DFT results

| crystal | symmetry | functional | remark | result | experiment |
|---|---|---|---|---|---|
| FeSiO3 | Pbca, no. 61 | revPBE+D3 | D3 may have made this false; it relaxed far from the starting structure | volume 11 Å³ per atom | volume = 10.94 Å³/atom (297 K, diffraction) |
| CuHgSe2O6 | P2_1/c, no. 14 | rev-vdW-DF2 | - | spin moment of Cu 0.58 μB | - |